Computed values

* zinc-blende CdS (space group F-43m): MACE-MPA-0 (machine-learned potential) atomic volume 26.3 A^3/atom; vs lab value: volume = 24.81 Å³/atom (diffraction)
* cubic RhSn (space group P213), under uniaxial strain of +1% in the [110] direction: PET-MAD-S 1.6 (machine-learned potential) atomic volume 17.1 A^3/atom; vs lab value: unstrained RhSn (P213): volume = 16.90 Å³/atom (diffraction)
* rhombohedral Al8P7As (space group R3m): PET-OMAD-S (machine-learned potential) atomic volume 20.7 A^3/atom
* tetragonal LiFeP (space group P4/nmm), under uniaxial strain of +1.5% in the [001] direction: DFT (PBEsol) atomic volume 13.0 A^3/atom
* CaZnO2 (space group P3m1): DFT (PBE) atomic volume 15.1 A^3/atom
* hexagonal V2NbN3 (space group P-6), biaxial ε∥ = +1.5%, (0001) plane: DFT (PBEsol) atomic volume 10.1 A^3/atom
* rhombohedral Li2TaNbO6 (space group R3), under uniaxial strain of -1.5% in the [11-20] direction: MACE-MPA-0 (machine-learned potential) atomic volume 10.9 A^3/atom
* GdCo9Si4 (space group I4/mcm): PBE+U atomic volume 12.2 A^3/atom